Relaxed structures from a DFT study of interstitial P in MgAl2O4 (Fd-3m)

They can include metastable forms and reference structures, such as a clean host or a free molecule. Learned potentials proposed many of the starting structures, and made any amorphous part.

A periodic cell (Al52Mg26O104P, charge +2, atomic moments summing to 0.7 μB), relaxed in r2SCAN with forces of up to 0.13 eV/Å left:
183
Lattice="12.1271 4.0424 0 4.0424 0 12.1271 0 -12.1271 4.0424" pbc="T T T"
Al 6.065 2.019 0.002
Mg 9.082 1.04 1.026
O 9.997 -2.156 1.899
O 1.911 -2.116 1.915
O 4.147 0.131 1.931
O 12.237 0.138 1.907
Al 2.024 -4.023 2.008
Al 8.076 -2.016 2.032
Al 6.067 0.004 2.026
Al 12.127 2.04 2.023
O 3.929 -4.146 2.127
O 6.174 -1.91 2.137
O 7.981 -0.108 2.137
O 10.214 2.148 2.14
Mg 7.058 -5.066 3.035
Mg 3.035 -1.015 3.031
Mg 11.09 -0.972 2.979
O 6.163 -8.202 3.932
O 3.931 -5.953 3.909
O 12.015 -5.957 3.922
O 10.214 -4.156 3.901
O 2.127 -4.143 3.912
O 7.975 -1.912 3.935
O 6.169 -0.105 3.936
O 12.016 2.149 3.939
Al 8.075 -8.086 4.047
Al 10.095 -6.068 4.035
Al 2.037 -6.042 3.965
Al 4.039 -4.041 4.03
Al 12.118 -4.048 3.953
O 12.233 -2.117 4.034
Al 6.057 -2.024 4.043
Al 8.079 0.001 4.042
Al 10.101 2.031 4.041
O 1.916 -7.969 4.053
O 5.947 -3.935 4.148
O 9.992 0.115 4.147
O 4.154 -10.212 4.164
O 9.988 -7.971 4.155
O 8.186 -6.174 4.15
O 4.147 -2.128 4.15
O 1.927 0.118 4.176
O 8.188 1.914 4.16
Mg 1.005 -11.12 5.041
Mg 5.054 -7.061 5.029
Mg 9.084 -3.056 5.038
Mg 5.032 1.026 5.019
Mg 13.157 1.034 5.028
O 12.236 -3.908 5.827
Al 2.034 -8.07 5.891
O 1.902 -6.164 5.857
O 9.986 -6.164 5.95
O 4.136 -3.939 5.943
O 5.938 -2.138 5.947
Al 12.112 -1.956 5.854
O 5.943 -10.204 5.973
O 8.188 -7.97 5.96
Al 10.104 0.018 6.042
O 8.2 0.107 5.957
O 9.993 1.913 5.957
Al 4.044 -10.097 6.051
Al 10.101 -8.073 6.067
Al 8.072 -6.064 6.061
Al 6.043 -4.049 6.057
Al 4.039 -2.026 6.052
O 12.012 -0.088 6.128
Al 2.034 -0.008 6.079
Al 8.077 2.019 6.06
O 2.104 -9.952 6.172
O 3.904 -8.168 6.165
O 12.02 -8.176 6.186
O 6.157 -5.964 6.181
O 7.953 -4.154 6.176
O 2.134 -1.899 6.174
O 10.227 -1.921 6.162
O 3.931 -0.081 6.178
Mg 7.048 -1.01 7.042
Mg 7.076 -9.088 7.082
Mg 3.006 -5.064 7.052
Mg 11.107 -5.038 7.052
O 12.203 -1.874 7.796
O 2.031 -8.016 7.906
Al 1.99 -10.173 8.046
O 3.857 -9.921 7.983
O 10.211 -8.185 7.989
O 7.945 -5.962 7.983
O 6.147 -4.161 7.981
Al 9.949 -2.016 8.045
O 3.933 -1.916 7.965
O 10.259 -0.162 7.966
Al 12.111 -8.089 8.09
Al 4.079 -8.038 8.05
Al 6.051 -6.057 8.088
Al 8.036 -4.056 8.089
Al 4.078 -0.05 8.113
Al 12.156 0.078 8.055
Al 14.156 2.036 8.084
O 5.925 -7.989 8.225
O 4.14 -6.166 8.199
O 12.236 -6.188 8.203
O 9.924 -3.924 8.177
O 8.129 -2.126 8.193
O 5.982 0.073 8.213
O 14.041 0.131 8.174
O 12.236 1.939 8.181
P 12.562 -3.358 8.252
Mg 9.07 -7.079 9.096
Mg 5.055 -3.013 9.1
Mg 9.114 0.989 9.085
O 10.01 -2.144 9.948
O 3.974 -7.969 9.996
O 12.266 -7.958 10.014
O 5.919 -6.201 10.017
O 14.034 -6.017 9.986
O 8.17 -3.929 10.003
O 4.169 0.067 10.025
O 12.231 0.104 9.959
O 14.026 1.921 9.988
Al 6.062 -8.097 10.126
Al 12.073 -6.101 10.149
Al 4.05 -5.997 10.126
Al 10.062 -4.055 10.127
Mg 13.904 -3.726 10.112
Al 8.068 -2.023 10.125
Al 6.083 -0.019 10.123
Al 14.137 0.015 10.099
Al 12.118 2.025 10.11
O 6.137 -10.001 10.223
O 7.957 -8.205 10.218
O 10.188 -5.964 10.22
O 3.929 -4.119 10.222
O 6.178 -1.915 10.233
O 7.998 -0.119 10.221
O 10.21 2.121 10.213
O 14.278 -1.865 10.266
O 11.981 -4.226 10.369
Mg 11.108 -9.08 11.108
Mg 7.056 -5.054 11.127
Mg 11.128 -1.027 11.101
Mg 15.143 3.022 11.13
Mg 3.197 -9.282 11.259
O 7.981 -10.012 12.013
O 6.142 -8.223 12.016
O 14.277 -8.168 12.014
O 3.935 -5.919 12.039
O 10.163 -4.166 12.045
O 7.986 -1.904 12.024
O 6.191 -0.105 12.031
O 14.251 -0.067 12.033
O 12.008 2.13 12.018
Al 8.078 -8.093 12.127
Al 10.075 -6.085 12.142
O 11.981 -5.996 12.065
Al 4.047 -4.003 12.135
O 14.057 -3.955 12.135
Al 6.067 -2.008 12.136
Al 8.095 0 12.133
Al 6.106 -10.15 12.156
O 9.981 -7.986 12.232
O 8.176 -6.187 12.227
Al 12.042 -4.07 12.213
O 5.953 -3.912 12.235
O 4.156 -2.107 12.247
Al 14.15 -1.937 12.177
O 10.004 0.108 12.245
O 4.236 -10.313 12.315
O 12.235 -2.147 12.255
Mg 5.057 -7.063 13.132
Mg 13.125 -7.103 13.161
Mg 9.078 -3.018 13.157
O 8.189 -7.977 14.023
O 9.982 -6.182 14.04
O 12.25 -3.95 14.046
O 5.981 -10.249 14.061
Al 10.096 -8.093 14.147
Al 8.085 -6.058 14.133
Al 14.153 -4.066 14.131
Al 4.066 -10.158 14.181
O 3.927 -8.226 14.2
O 14.267 -5.967 14.234
O 6.18 -5.935 14.22
O 12.003 -8.205 14.267
Mg 7.106 -9.117 15.128

A periodic cell (Al52Mg26O104P, charge +4, atomic moments summing to 0.8 μB), relaxed in r2SCAN:
183
Lattice="12.1271 4.0424 0 4.0424 0 12.1271 0 -12.1271 4.0424" pbc="T T T"
Mg 8.952 1.249 0.85
O 9.971 -2.189 1.877
O 4.124 0.104 1.896
Al 2.15 -4.076 2.025
O 1.857 -2.211 1.957
Al 8.05 -2.114 1.994
Al 6.008 0.006 1.973
Al 12.145 2.124 2.04
O 3.971 -4.155 2.145
O 6.192 -1.881 2.107
Mg 10.149 -0.337 2.062
O 8.138 -0.091 2.128
O 10.245 1.949 2.163
O 12.138 -0.107 2.293
Mg 7.066 -5.087 3.02
Mg 3.028 -1.019 3.028
P 11.911 -0.452 3.829
O 6.132 -8.172 3.9
O 12.011 -5.998 3.929
O 3.981 -5.948 3.938
O 10.232 -4.154 3.929
O 7.974 -1.885 3.909
O 6.127 -0.095 3.881
O 12.024 2.147 3.942
Al 8.037 -8.047 4.001
Al 10.091 -6.081 4.022
O 2.124 -4.171 3.951
Al 12.106 -4.161 4.019
Al 6.047 -2.037 4.028
Al 7.918 -0.022 4.044
O 4.117 -10.224 4.143
O 1.854 -7.936 4.129
O 8.196 -6.181 4.148
Al 2.166 -6.107 4.057
Al 4.111 -4.042 4.06
O 5.982 -3.925 4.139
O 4.15 -2.142 4.138
O 12.184 -1.944 4.103
O 10.376 -0.109 4.055
O 1.903 0.106 4.132
O 8.277 1.815 4.109
Al 10.121 2.134 4.065
O 9.983 -8.02 4.158
Mg 9.113 -3.014 5.04
Mg 5.011 1.027 5.038
Mg 1.014 -11.121 5.052
Mg 5.079 -7.081 5.073
Mg 13.226 1.121 5.151
O 5.96 -10.226 5.933
O 8.199 -8.009 5.941
O 1.883 -6.161 5.929
O 9.994 -6.168 5.934
O 4.164 -3.926 5.945
O 12.208 -3.891 5.9
O 5.965 -2.115 5.928
O 8.262 0.055 5.877
O 10.037 1.836 5.903
Al 4.024 -10.103 6.048
Al 10.08 -8.027 6.042
O 3.911 -8.189 6.146
Al 2.017 -8.093 6.063
Al 8.081 -6.05 6.058
Al 6.089 -4.036 6.064
Al 4.069 -2.003 6.073
Al 8.086 2.008 6.06
O 2.106 -9.98 6.155
O 11.983 -8.191 6.162
O 6.186 -5.947 6.164
O 7.991 -4.138 6.164
Al 12.14 -2.062 6.219
O 2.178 -1.868 6.211
O 10.245 -1.907 6.206
O 3.944 -0.1 6.171
O 12.03 -0.127 6.178
Al 10.104 -0.029 6.198
Mg 7.072 -9.112 7.081
Mg 3.043 -5.046 7.069
Mg 11.1 -5.04 7.064
Mg 7.081 -1.019 7.07
O 3.914 -9.989 7.944
O 10.202 -8.183 7.942
O 2.111 -8.182 7.953
O 7.977 -5.954 7.958
O 6.179 -4.155 7.961
O 3.945 -1.908 7.979
O 12.024 -1.904 8.039
O 10.224 -0.111 8.024
Al 2.014 -10.097 8.074
Al 4.037 -8.088 8.063
Al 12.141 -8.033 8.096
Al 6.069 -6.067 8.071
Al 8.085 -4.046 8.08
Al 10.085 -2.043 8.14
Al 4.053 -0.005 8.081
Al 14.169 2.045 8.105
O 5.951 -7.985 8.18
O 4.145 -6.182 8.179
O 12.228 -6.165 8.174
O 9.997 -3.929 8.199
O 8.19 -2.127 8.205
Al 12.136 0.009 8.152
O 5.968 0.092 8.195
O 14.029 0.112 8.188
O 12.24 1.905 8.182
Mg 9.08 -7.05 9.093
Mg 13.149 -3.057 9.132
Mg 5.067 -3.034 9.057
Mg 9.048 0.995 9.127
O 4.139 -7.989 9.979
O 12.23 -7.985 9.979
O 5.941 -6.18 9.985
O 14.033 -6.176 9.975
O 8.179 -3.945 9.995
O 9.976 -2.145 10.019
O 4.157 0.09 9.998
O 12.24 0.124 10.034
O 14.03 1.9 10.024
Al 2.034 -12.103 10.115
Al 6.06 -8.103 10.086
Al 4.041 -6.1 10.068
Al 12.119 -6.064 10.101
Al 10.097 -4.059 10.111
Al 8.065 -2.05 10.121
Al 6.05 -0.023 10.108
Al 14.124 0.004 10.073
Al 12.088 2.062 10.063
O 6.196 -10.031 10.177
O 7.988 -8.232 10.176
O 10.212 -5.961 10.202
O 12.01 -4.165 10.212
O 3.901 -4.147 10.169
O 14.248 -1.885 10.231
O 7.946 -0.146 10.241
O 10.176 2.143 10.176
O 6.141 -1.957 10.254
Mg 3.042 -9.132 11.105
Mg 11.11 -9.091 11.117
Mg 7.064 -5.068 11.107
Mg 11.103 -1.029 11.118
Mg 15.181 3.018 11.12
O 11.911 2.214 11.923
O 7.983 -10.031 11.982
O 6.173 -8.215 11.991
O 14.268 -8.185 12.026
O 12.009 -5.975 11.998
O 3.926 -5.945 12.005
O 10.212 -4.173 12.011
Al 4.059 -4.08 11.959
O 6.135 -0.16 12.044
Al 6.067 -10.127 12.119
Al 8.075 -8.096 12.107
Al 10.1 -6.079 12.105
Al 12.115 -4.086 12.112
Al 14.135 -2.121 12.086
Al 6.061 -2.044 12.139
O 7.943 -1.948 12.05
Al 8.056 -0.017 12.126
O 4.166 -10.23 12.232
O 9.969 -7.985 12.208
O 8.177 -6.179 12.224
O 14.039 -3.977 12.219
O 12.23 -2.16 12.222
O 14.272 -0.1 12.174
O 9.99 0.113 12.227
O 5.884 -3.994 12.308
O 4.111 -2.237 12.323
Mg 5.061 -7.08 13.135
Mg 13.139 -7.063 13.123
Mg 9.127 -3.041 13.123
O 5.955 -10.236 14.041
O 8.17 -7.98 14.021
O 9.988 -6.183 14.014
O 12.228 -3.973 14.029
Al 4.046 -10.133 14.127
Al 10.084 -8.084 14.116
Al 8.119 -6.09 14.122
Al 14.155 -4.064 14.142
O 11.993 -8.169 14.217
O 3.945 -8.203 14.269
O 6.192 -5.953 14.287
O 14.266 -5.965 14.259
Mg 7.053 -9.092 15.145
Al 10.041 -10.078 16.125

A periodic cell (Al24Mg12O48P, charge -1), relaxed in r2SCAN with forces of up to 0.42 eV/Å left:
85
Lattice="-8.0847 -4.0424 4.0424 -4.0424 4.0424 8.0847 -4.0424 8.0847 -4.0424" pbc="T T T"
Al -3.895 6.061 -2.073
Al -6.055 8.086 -2.016
O -5.929 6.175 -1.918
O -10.067 3.932 -0.159
O -6.088 8.098 -0.169
Al -6.298 6.039 -0.082
Al -2.003 1.97 -0.043
O -3.926 1.904 0.109
Al -8.207 4.027 0.059
O -6.358 4.094 0.131
O -8.115 5.953 0.114
P -4.257 6.1 0.608
Mg -7.144 1.039 0.961
Mg -11.123 5.024 1.027
Mg -7.14 9.107 1.045
O -10.027 1.844 1.641
O -3.939 0.09 1.898
O -2.119 1.923 1.889
Al -4.08 1.963 2.037
Al -6.14 4.023 2.017
O -8.125 4.133 1.962
O -6.342 5.923 1.972
O -8.165 -0.159 2.091
O -6.007 2.088 2.127
Al -8.179 6.038 2.061
O -8.26 7.971 2.116
O -4.168 3.781 2.186
O -12.223 3.92 2.2
O -10.069 6.194 2.156
Mg -4.989 7.032 2.904
Mg -5.12 -0.991 2.996
Mg -9.331 2.938 3.111
O -11.081 1.932 3.568
O -8.158 -1.978 3.893
O -9.921 -0.246 3.888
O -5.996 3.914 3.924
O -8.242 6.202 3.942
O -10.014 8.018 3.924
Al -8.079 -0.04 4.004
Al -6.12 2.014 4.022
O -4.222 2.083 3.963
Al -4.084 4.01 4.031
Al -8.079 8.078 4.011
O -6.183 8.122 4.027
O -8.01 1.894 4.146
Al -12.209 4.223 4.15
Al -10.101 6.124 4.095
O -7.969 9.99 4.103
O -6.213 0.095 4.157
O -10.227 4.287 4.233
O -12.012 6.053 4.203
Mg -7.11 5.068 5.005
Mg -11.112 9.117 5.054
Mg -10.744 0.645 5.353
O -8.038 0.107 5.944
O -6.208 1.909 5.947
O -3.947 4.128 5.915
O -7.933 8.199 5.904
O -10.16 6.095 5.992
Al -6.105 0.003 6.067
Al -8.082 2.055 6.062
Al -10.11 4.123 6.096
O -11.977 4.397 6.134
O -5.947 6.13 6.128
O -14.048 6.211 6.111
Al -12.064 6.196 6.106
O -9.922 2.17 6.22
O -8.178 3.966 6.185
O -12.277 8.051 6.166
Mg -9.088 -1.044 7.099
Mg -5.063 3.024 7.051
Mg -9.056 7.198 7.154
O -12.254 6.234 7.937
O -8.175 2.152 7.989
O -9.984 3.956 8
Al -14.13 6.012 7.959
O -10.234 0.112 8.135
Al -10.108 2.043 8.075
Al -8.088 4.052 8.08
O -12.024 1.888 8.171
O -6.156 4.137 8.201
O -10.232 1.902 9.957
Al -14.112 4.024 10.03
Al -10.126 0.013 10.073
Al -12.138 1.994 10.064

A periodic cell (Al24Mg12O48P, charge +5), relaxed in r2SCAN with forces of up to 0.17 eV/Å left:
85
Lattice="-8.0847 -4.0424 4.0424 -4.0424 4.0424 8.0847 -4.0424 8.0847 -4.0424" pbc="T T T"
Al -3.984 6.027 -1.972
Al -6.056 8.079 -1.983
O -5.891 6.2 -1.889
O -10.208 3.992 -0.251
O -4.072 6.253 -0.13
O -5.856 8.031 -0.128
Al -2.031 2.022 -0.011
Al -6.002 6.097 0.008
O -3.887 1.843 0.076
Al -7.969 4.098 0.051
O -6.122 4.179 0.084
O -7.946 5.967 0.11
Mg -7.084 1.042 0.991
Mg -7.051 9.14 0.986
Mg -10.937 5.341 1.113
O -12.172 3.945 1.8
O -3.883 0.063 1.859
O -10.161 1.922 1.893
O -2.106 1.872 1.872
O -7.96 4.195 1.916
O -6.126 5.956 1.915
Al -4.03 1.996 1.982
Al -6.038 4.055 1.999
Al -8.026 6.16 2.018
O -8.163 -0.192 2.101
O -5.945 2.156 2.107
O -4.113 3.93 2.115
O -8.147 8.06 2.108
O -9.9 6.293 2.199
Mg -5.004 -1.022 3.01
Mg -9.084 3.06 3.039
Mg -4.997 7.037 3.051
O -8.198 -2.14 3.88
O -9.963 -0.178 3.872
O -4.145 2.117 3.885
O -8.204 6.317 3.888
O -9.989 8.059 3.95
Al -8.077 0.008 4.015
Al -6.075 1.925 3.971
Al -4.036 3.981 3.955
Al -8.094 8.17 3.997
Al -8.238 11.811 3.967
O -6.191 0.033 4.103
O -7.989 1.876 4.105
O -5.928 3.925 4.062
Al -12.073 4.074 4.144
Al -10.078 6.158 4.063
O -6.126 8.215 4.121
O -7.915 10.077 4.132
O -10.183 4.207 4.168
O -11.99 5.978 4.174
Mg -7.231 5.197 4.891
Mg -11.076 0.998 4.994
Mg -11.075 9.18 5.043
O -7.995 0.044 5.911
O -6.214 1.864 5.878
O -7.919 8.211 5.932
Al -8.117 1.932 6.019
O -12.003 4.197 6.011
O -10.187 5.998 5.975
Al -6.021 0.058 6.079
Mg -5.932 3.685 6.138
O -3.865 4.032 6.117
Al -10.08 4.061 6.062
O -5.928 5.998 6.126
Al -12.056 6.071 6.066
O -14.047 6.367 6.147
P -14.106 8.071 6.068
O -9.995 2.12 6.163
O -8.071 3.912 6.156
O -12.417 8.081 6.175
Mg -9.084 -1.051 7.071
Mg -9.027 7.088 7.076
O -12.246 6.28 7.949
Al -10.088 2.033 8.036
O -8.225 2.105 7.956
O -9.996 3.916 7.978
Al -8.115 4.003 8.083
O -6.003 4.056 8.084
Al -14.078 6.011 8.122
O -11.954 1.808 8.227
O -10.193 0.005 8.409
O -10.19 1.693 10.054
Al -12.13 2.021 10.076
Al -14.124 4.035 10.069

A periodic cell (Al24Mg12O48P, charge +1), relaxed in r2SCAN:
85
Lattice="-8.0847 -4.0424 4.0424 -4.0424 4.0424 8.0847 -4.0424 8.0847 -4.0424" pbc="T T T"
Al -4.039 6.064 -2.078
O -5.948 6.148 -1.961
O -4.114 6.146 -0.172
O -5.866 7.935 -0.183
Al -2.048 1.96 -0.118
O -9.95 3.953 -0.084
Al -6.027 6.046 -0.059
O -3.963 1.908 0.003
Al -8.043 4.035 0.009
O -7.941 5.919 0.119
O -6.115 4.154 0.158
Mg -11.135 5.089 0.948
Mg -7.054 1.015 1.054
Mg -6.257 8.444 1.64
O -2.112 1.866 1.741
O -3.931 0.105 1.787
O -10.214 1.877 1.85
Al -2.017 -0.023 1.93
Al -3.983 2.02 1.854
O -6.156 6.085 1.91
O -7.911 4.145 1.961
Al -8.102 6.028 1.986
O -8.225 8.157 2.039
O -8.242 -0.125 2.084
O -12.212 3.918 2.055
Al -6.014 4.019 2.052
O -9.994 6.177 2.114
O -5.88 2.092 2.207
O -4.119 3.909 2.151
Mg -9.153 3.03 2.981
Mg -5.013 -0.977 3.058
Mg -4.916 6.972 3.158
O -8.273 -1.96 3.877
O -10.077 -0.152 3.853
O -3.344 2.241 3.89
Al -12.094 4.034 3.945
O -8.192 6.23 3.855
O -10.03 7.969 3.9
Al -8.226 -0.066 4.038
O -5.884 3.87 3.975
Al -10.125 6.063 4.017
Al -8.135 8.137 4.018
O -6.191 8.213 3.97
O -8.116 1.88 4.141
Al -6.299 2.022 4.13
Al -3.924 4.038 4.081
O -10.234 4.153 4.133
O -12.016 5.95 4.127
O -7.979 10.011 4.114
O -6.412 -0.063 4.202
P -4.297 1.019 4.349
Mg -11.116 0.986 5.017
Mg -7.115 5.033 4.998
Mg -11.158 9.121 4.998
O -12.145 4.165 5.927
O -10.227 5.944 5.922
O -7.977 8.185 5.875
O -8.183 0.054 5.979
O -6.41 1.862 6.039
Al -10.151 4.044 6.049
O -3.893 4.113 5.962
Al -6.081 8.062 6.001
Al -6.309 -0.04 6.086
Al -8.246 1.979 6.087
O -8.264 3.923 6.11
Al -12.092 6.12 6.058
O -5.971 6.159 6.068
Al -14.106 8.115 6.083
O -10.105 2.154 6.182
O -13.974 6.216 6.196
O -12.178 8 6.197
Mg -5.086 2.965 6.981
Mg -9.115 7.101 7.014
Mg -9.288 -1.13 7.142
O -10.048 3.954 7.947
O -8.252 2.162 7.967
Al -8.102 4.033 8.002
O -12.187 6.189 7.995
Al -10.093 2.058 8.143
O -6.2 4.107 8.081
Al -14.128 6.111 8.073
O -10.111 0.217 8.246
O -11.967 1.853 8.256
O -10.211 1.944 10.057
Al -12.116 1.997 10.121

A periodic cell (Al24Mg12O48P, charge +5), relaxed in HSE06:
85
Lattice="-8.0847 -4.0424 4.0424 -4.0424 4.0424 8.0847 -4.0424 8.0847 -4.0424" pbc="T T T"
Al -4.007 6.04 -1.979
Al -5.925 8.019 -1.983
O -5.935 6.157 -1.868
O -9.972 3.889 -0.107
O -4.102 6.176 -0.091
O -5.946 7.937 -0.102
Al -2.027 1.929 0.039
Al -8.095 3.939 -0.036
O -8.139 6.058 -0.001
Al -5.94 6.065 0.014
O -6.229 4.204 0.128
O -3.961 1.745 0.198
Mg -11.064 5.009 1.041
Mg -7.063 9.044 1.026
Mg -6.258 0.2 1.493
Mg -7.985 1.858 1.792
O -7.991 4.048 1.929
O -6.241 5.964 1.9
O -2.169 1.802 1.953
O -10.044 1.871 1.987
Al -3.998 2.103 2.048
Al -6.045 4.101 2.016
O -5.965 2.051 2.132
O -4.15 3.942 2.121
Al -10.043 8.026 2.138
O -4.183 -0.181 2.215
O -8.086 -0.143 2.159
O -12.175 3.903 2.168
O -9.961 6.144 2.179
Al -8.094 6.06 2.186
O -8.178 7.943 2.181
Mg -5.027 7.063 3.092
P -4.98 -1.124 3.168
Mg -9.214 3.147 3.291
O -8.194 -1.984 3.946
O -9.996 -0.206 3.95
O -4.117 2.143 3.921
O -5.9 3.965 3.912
O -5.904 -0.185 3.999
O -7.862 1.8 3.994
O -8.206 6.157 4.008
O -9.976 7.97 3.983
Al -8.16 -0.125 4.067
Al -5.972 2.125 4.057
Al -12.136 4.063 4.097
Al -3.979 4.057 4.065
Al -10.134 6.091 4.13
Al -8.073 8.065 4.118
O -10.28 4.231 4.233
O -12.033 5.959 4.206
O -6.171 8.142 4.229
O -7.931 9.97 4.226
Mg -11.11 0.967 5.003
Mg -7.04 5.061 5.039
Mg -11.099 9.067 5.099
O -7.872 0.037 5.869
O -6.1 1.821 5.863
Al -8.01 1.941 5.983
O -9.909 2.053 6.031
O -8.127 3.838 6.038
O -12.01 4.104 5.993
O -3.841 4.162 5.985
O -10.209 5.935 6.021
O -7.962 8.184 6.042
Al -10.119 4.044 6.057
Al -12.102 5.993 6.112
Al -14.1 7.923 6.088
Al -6.116 8.012 6.097
O -14.03 6.094 6.203
O -5.945 6.121 6.21
O -12.237 7.942 6.201
Mg -9.054 -1.055 7.07
Mg -4.997 2.967 7.094
Mg -9.117 7.032 7.156
Al -10.01 1.914 7.851
O -8.119 2.04 7.883
O -9.861 3.78 7.87
Al -7.99 3.927 7.856
O -12.227 6.117 8.007
Al -14.156 6.001 8.079
O -10.145 0.12 8.239
O -11.873 1.92 8.273
O -6.196 4.052 8.256
Al -12.195 1.953 10.148
O -9.96 2.124 10.291

A periodic cell (Al24Mg12O48P, charge +4, net moment 1 μB), relaxed in HSE06:
85
Lattice="-8.0847 -4.0424 4.0424 -4.0424 4.0424 8.0847 -4.0424 8.0847 -4.0424" pbc="T T T"
Al -6.045 8.069 -1.857
Al -4.019 6.054 -1.845
O -5.9 6.2 -1.837
O -9.988 3.94 -0.07
Al -2.013 2.114 0.022
Al -8.001 4.07 0.038
O -4.123 6.21 -0.028
O -5.922 8.002 -0.03
O -3.862 1.8 0.089
O -6.122 4.168 0.141
O -7.942 5.964 0.14
Al -6.037 6.077 0.08
Mg -7.066 1.023 1.049
Mg -11.027 5.19 1.111
Mg -7.055 9.153 1.077
O -3.864 0.048 1.867
O -2.102 1.847 1.876
O -10.237 1.937 1.902
O -7.947 4.17 1.95
Al -10.128 0.047 2.01
Al -4.026 1.976 2.014
Al -6.067 4.04 2.013
O -6.157 5.943 1.981
Al -8.074 6.111 2.015
Al -10.099 8.106 2.04
O -8.247 -0.108 2.103
O -5.926 2.134 2.144
O -4.145 3.904 2.094
O -8.188 8.03 2.143
O -12.208 3.94 2.151
O -9.963 6.242 2.175
Mg -5.029 -1.045 3.042
Mg -9.098 3.049 3.04
Mg -5.038 7.079 3.077
O -8.205 -1.898 3.933
O -10.035 -0.108 3.891
O -4.133 2.119 3.913
Al -4.014 3.992 3.893
O -8.251 6.262 3.887
O -9.996 8.03 3.95
P -8.287 11.689 3.852
Al -8.088 0.017 4.05
Al -6.07 1.929 4.011
Al -8.127 8.081 4.011
O -6.19 0.069 4.123
O -7.998 1.888 4.14
O -5.922 3.909 4.094
Al -12.1 4.07 4.137
Al -10.123 6.111 4.065
O -8.017 10.188 4.122
O -10.189 4.17 4.191
O -11.998 5.965 4.197
O -6.215 8.242 4.155
Mg -7.231 5.212 4.908
Mg -11.089 1.024 5.072
Mg -11.061 9.153 5.083
O -8.015 0.07 5.948
O -6.219 1.853 5.919
O -7.983 8.242 5.923
O -11.997 4.168 6.016
O -10.157 5.943 5.982
Al -8.128 1.928 6.068
Mg -6.003 3.688 6.135
Al -10.126 4.04 6.071
Al -12.058 6.077 6.101
Al -13.995 8.069 6.093
O -9.994 2.134 6.212
O -8.044 3.909 6.216
O -5.947 6.002 6.191
O -13.975 6.2 6.238
O -12.168 8.002 6.216
O -4.02 3.936 6.356
Mg -9.097 -1.045 7.109
Mg -9.061 7.079 7.101
O -8.225 2.119 8.005
O -10.044 3.904 7.994
O -12.166 6.21 8.015
Al -10.125 1.976 8.112
O -5.783 3.936 8.119
Al -8.245 3.992 8.124
Al -13.983 6.054 8.119
O -10.271 0.048 8.275
O -12.049 1.8 8.276
O -10.262 1.847 10.036
Al -12.117 2.114 10.125

A periodic cell (Al24Mg12O48P, charge +3), relaxed in HSE06:
85
Lattice="-8.0847 -4.0424 4.0424 -4.0424 4.0424 8.0847 -4.0424 8.0847 -4.0424" pbc="T T T"
Al -4.027 6.084 -1.839
O -5.901 6.213 -1.826
Al -6.029 8.082 -1.82
O -9.838 3.958 -0.076
Al -2.011 2.1 0.014
Al -7.98 4.064 0.039
O -4.13 6.185 -0.001
O -5.944 7.996 0.019
O -3.863 1.809 0.1
O -7.917 5.964 0.145
Al -6.031 6.08 0.103
O -6.104 4.166 0.162
Mg -7.043 1.007 1.044
Mg -11.068 5.097 1.07
Mg -7.065 9.162 1.104
O -3.856 0.052 1.888
O -2.099 1.853 1.888
O -10.254 1.958 1.884
Al -4.022 1.98 2.026
Al -6.056 4.044 2.042
O -7.93 4.168 1.967
O -6.155 5.944 2.003
Al -8.087 6.103 2.011
O -8.26 -0.101 2.078
O -5.922 2.129 2.148
O -4.138 3.901 2.139
O -9.993 6.203 2.145
O -8.217 8.015 2.116
O -12.215 3.959 2.3
Mg -9.106 3.054 3.032
Mg -5.019 -1.052 3.056
Mg -5.034 7.088 3.089
O -8.219 -1.845 3.919
O -10.06 -0.102 3.878
O -4.14 2.108 3.926
O -8.261 6.284 3.877
O -10.023 8.014 3.921
Al -8.109 0.016 4.029
Al -6.078 1.919 4.004
Al -4.011 3.981 3.963
Al -8.15 8.131 3.988
O -6.203 0.066 4.106
O -8.012 1.883 4.127
O -5.942 3.906 4.086
Al -10.127 6.103 4.051
O -6.226 8.263 4.138
O -8.094 10.148 4.05
Al -12.099 4.063 4.158
O -10.171 4.168 4.208
O -11.993 5.964 4.221
Mg -7.244 5.223 4.894
Mg -11.095 1.007 5.094
Mg -11.034 9.162 5.073
O -8.033 0.066 5.935
O -6.238 1.835 5.901
O -8 8.262 5.912
O -11.976 4.166 6.034
O -10.135 5.944 5.983
Al -6.104 8.13 6.034
Al -6.081 -0.008 6.057
Al -8.134 1.919 6.061
Mg -6.021 3.671 6.118
Al -10.096 4.044 6.082
Al -12.034 6.08 6.107
Al -13.958 8.082 6.109
O -9.991 2.129 6.216
O -8.052 3.906 6.196
O -5.97 6.038 6.167
O -13.964 6.212 6.238
O -12.12 7.996 6.194
O -4.065 3.943 6.253
Mg -9.083 -1.052 7.119
Mg -9.049 7.088 7.104
P -4.264 3.627 7.874
O -8.212 2.108 7.998
O -9.999 3.901 8
O -12.137 6.185 8.008
Al -10.112 1.979 8.117
O -5.886 3.948 8.073
Al -8.175 3.981 8.128
Al -13.974 6.084 8.112
O -10.251 0.052 8.283
O -12.038 1.809 8.276
O -10.251 1.853 10.04
Al -12.124 2.101 10.127
